Task: estimate the PBEsol result for CaZnGeS4 (I-4).
Answer: static dielectric constant 12.0

Q: What does HSE06 give for hexagonal CrCo$_2$ (#194) (remark: without LO-TO splitting)?
A: The highest Γ-point phonon frequency is 336 cm⁻¹.

Task: estimate the PBEsol result for rhombohedral KCd$_2$BO$_3$BrCl (#146).
Answer: electron effective mass m* 0.48 m0

Task: estimate the TPSSh result for tetragonal CuZn$_2$AlSe$_4$ (#121).
Answer: computed E$_g$^dir 1.891 eV

Q: What does MS2 give for CuPt-ordered GaAlAs2 (R3m) (at 1.5 GPa)?
A: The atomic volume is 22.5 Å^3/atom.

Task: estimate the PBEsol result for L11 PtCu (#166) (at 9 GPa).
Answer: computed E$_g$ 0.00 eV

Q: What does PBEsol give for tetragonal Tl$_3$H$_2$F (#139)?
A: The atomic volume is 21.0 Å^3/atom.

Q: What does PBEsol give for Ba2LuPO6 (Fm-3m) (-0.8% biaxial strain in the (001) plane)?
A: The computed E$_g$^dir is 4.640 eV.

Q: What does PET-MAD-S 1.6 (machine-learned potential) give for orthorhombic MgZn$_4$Se$_4$Te (#44)?
A: The Voigt–Reuss–Hill shear modulus is 25.48 GPa, the aggregate Young's modulus Y (VRH) is 66.12 GPa, the ν$_{VRH}$ is 0.297, the aggregate compressional wave velocity V$_P$ is 4.235 km/s, the polycrystalline transverse sound velocity is 2.274 km/s and the θ$_D$^el is 260.0 K.

Task: estimate the HSE06 result for Li2TaNbSe6 (R3).
Answer: computed E$_g$ 1.28 eV

Q: What does SevenNet-l3i5 (machine-learned potential) give for tetragonal Cu$_2$PS$_4$ (#121) (+1.2% biaxial strain in the (001) plane)?
A: The atomic volume is 19.9 Å^3/atom.

Task: estimate the r²SCAN-L result for tetragonal WNi$_2$Au (#123) (on the lattice of WNi2Cu).
Answer: mean density of states in a window of roughly ±0.2 eV centred on E$_F$ 0.530 states/eV per atom and ⟨v$_F$⟩ 4.734 10⁵ m/s

As measured, ZnSnF6 (R-3) has a volume of 13.55 Å³/atom (diffraction).
Q: What does vdW-DF give for rhombohedral ZnSnF$_6$ (#148)?
A: The atomic volume is 13.4 Å^3/atom.

Q: What does r²SCAN+D3(BJ) give for rhombohedral ScI$_3$ (#148) (+3% biaxial strain in the (0001) plane) (remark: without LO-TO splitting)?
A: The highest Γ-point phonon frequency is 245 cm⁻¹.

Q: What does r2SCAN give for Na3TaSSe3 (R3m)?
A: The theoretical density is 2.445 g/cm3, the ⟨d$_{NN}$⟩ is 2.527 Å, the lattice parameter a is 9.859 Å, the c-axis length is 12.56 Å and the average distance from the Na site to its 4 nearest neighbors is 2.906 Å.

Task: estimate the LDA result for orthorhombic Ag$_6$BiSb (#25).
Answer: formation energy 0.06 eV/atom

Task: estimate the r2SCAN result for Cu3Ir (I4/mmm) (remark: without LO-TO splitting).
Answer: highest Γ-point phonon frequency 241 cm⁻¹

Task: estimate the vdW-DF3-opt1 result for tetragonal Hf$_4$PbGeAs$_6$ (#121).
Answer: mean density of states in a window of roughly ±0.4 eV centred on E$_F$ 0.394 states/eV per atom and Hf$_2$GeAs$_3$–Hf$_2$PbAs$_3$ mixing energy (P$\bar{4}$m2 endmembers as reference) 20.16 meV/atom

Q: What does rev-vdW-DF2 give for rhombohedral GeSiC$_3$ (#166)?
A: The computed E$_g$^dir is 0.776 eV.

Task: estimate the MACE-MPA-0 (machine-learned potential) result for cubic RbCs$_2$P (#225).
Answer: C$_{11}$ 15.70 GPa, C$_{12}$ 15.76 GPa and C$_{44}$ 9.56 GPa

Q: What does AM05 give for orthorhombic BaSrBiInS$_5$ (#36) (remark: doubtful: it includes the strain energy of another functional's geometry)?
A: The Ba$_2$BiInS$_5$–Sr$_2$BiInS$_5$ mixing energy (Cmc21 endmembers as reference) is 1.502 meV/atom.

Q: What does r2SCAN give for orthorhombic PtCuAl (#44)?
A: The λ$_{ep}$ is 0.308 and the conduction-electron mean free path at room temperature is 15.08 nm.

Q: What does TASK give for rhombohedral Cd$_2$Zn$_2$SeTe$_3$ (#160)?
A: The harmonic average of the effective mass of holes over crystal directions is 0.345 m0.

Q: What does HSE06 give for orthorhombic NbRhPtZn (#22)?
A: The mean density of states in a window of roughly ±0.4 eV centred on E$_F$ is 0.288 states/eV per atom.